Within HSE06, Cu2B2Te3Se (C2) is found to have a calculated minimum vertical gap between the valence and conduction bands of 1.84 eV and a calculated energy gap including spin-orbit interaction of 1.72 eV.

Within r²SCAN+rVV10, the Th-Cu compound Th2Cu (I4/mcm) is found to have a volumetric mass density of 11.67 g/cm3, a formation energy with respect to competing phases of 10 meV/atom, a cohesive energy Ec of 5.69 eV/atom and an electronic DOS g(EF) of 1.07 per eV per atom.

Within r²SCAN, interstitial Cu in Hf5Al3N (P63/mcm) is found to have a Cu–host binding energy for a single guest atom of -1.31 eV, a volume occupied by a single inserted Cu atom of 11.8 Å³ and a net spin moment change of the simulation cell after inserting one copper atom of 0.00 μB.

Within r²SCAN, bismuth oxide (Bi13O20) (I23) (remark: the magnetic order is undecided) is found to have a largest atom-resolved magnetic moment of 0.19 μB, a μ_0M_s of 0.02 T and a magnetic energy difference ΔE = E_other − EFM (lowest-energy other order) of 0.0 meV per magnetic atom.

Within r²SCAN+rVV10, the (211) surface of PdAu7 (Fm-3m) is found to have a surface energy γ of 1.48 J m-2.

Within GGA-PBEsol, copper selenide (CuSe) (Cmcm) is found to have a magnetic moment per atom of 0.00 μ_B/atom.

Sc5AsSe5 (C2/m) was studied in r²SCAN+rVV10, where its mean atomic volume equals 21.7 Å^3/atom.

Within r²SCAN, Sr24Sb7B8O24P (P-3m1) is found to have an E_f of -2.58 eV/atom.

Within an optimally tuned hybrid (PBE-based, with a spin-orbit correction), pyrochlore Ti2Y2O7 is found to have a calculated Eg^dir − Eg (optimally tuned hybrid) of 0.00 eV.

Within DD-r²SCANH, strontium holmium rhodium oxide (Sr3HoRhO6) (R-3c) (remark: 4f levels left out) is found to have a calculated VBM–CBM gap of 4.94 eV.

Within RPA, on RPBE's structures, a (011) slab of scandium titanium nitride (ScTi2N2) (Immm) is found to have a RPA adsorption energy of CO of -2.45 eV.

Within r²SCAN, titanium tantalum carbide (TiTa2C3) (Immm) is found to have a mean atomic volume of 10.8 Å^3/atom.

LiBS2 (I-42d) was studied in the study of doping limits (r²SCAN, against HSE06's band edges), where its n-type doping limit below the CBM equals 1.27 eV and its p-type pinning level E_pin − E_VBM equals -0.11 eV.

Within r²SCAN, the Ru-Rh compound Ru3Rh2 (P21/m) is found to have a volumetric mass density of 12.42 g/cm3, a formation energy with respect to competing phases of 62 meV/atom, a cohesive energy Ec of 5.90 eV/atom and an electronic DOS g(EF) of 1.01 per eV per atom.

Within the study of a defect (r²SCAN, against HSE06's band edges), nitrogen substituting for oxygen (N_O) in AsIO5 (Cc) is found to have a defect formation energy E_f (EF at midgap, most favorable chemical potentials) of 4.18 eV.

Within r²SCAN+rVV10, lead yttrium oxide (PbY2O2) (I4/mmm) is found to have a volumetric mass density of 6.81 g/cm3, a formation energy with respect to competing phases of -24 meV/atom, a cohesive energy Ec of 6.34 eV/atom and an electronic DOS g(EF) of 0.24 per eV per atom.

A (10-11) slab of Dy-Fe-Al compound Dy2Fe14Al3 (R3m) (slab: large) was studied in r²SCAN, where its E_ads(F) from r2SCAN equals -2.252 eV.

Within r²SCAN+rVV10, a (100)-oriented cubic perovskite ZrSrO3 surface (atoms: as cut) (remark: from the mean of two faces 2.2 eV apart) is found to have a semilocal ionisation potential IP = E_vac − EV of 4.43 eV and a CBM depth below vacuum (semi-local functional) of 0.52 eV.

cubic AlCs3F6 (Fm-3m) was studied in r²SCAN+rVV10, where its mean atomic volume equals 19.4 Å^3/atom. Experiment gives it a volume of 20.26 Å³/atom (diffraction).

indium aluminum telluride (InAlTe3) (Cc) was studied in r²SCAN, where its mean atomic volume equals 35.1 Å^3/atom.

Mg2C3 (Pnnm) was studied in HSE06, where its calculated minimum vertical gap between the valence and conduction bands equals 3.52 eV.

Within r²SCAN+rVV10, from the Fermi surface, the Pr-Rh-Cu compound Pr4Rh3Cu (Pmm2) is found to have a direction-averaged plasma frequency of 3.80 eV.

Within r²SCAN, B2 MgSc (Pm-3m) is found to have an incompressibility of 52 GPa.

The (01-12) surface of Li2Mg2Cu (R-3m) was studied in r²SCAN (remark: on (01−12), nearest to Cu and Li), where its energy barrier for dissociating gaseous H2 on the surface (r²SCAN) equals 0.443 eV and its transition-state energy ETS for dissociative adsorption of H2 (r²SCAN) equals 0.44 eV.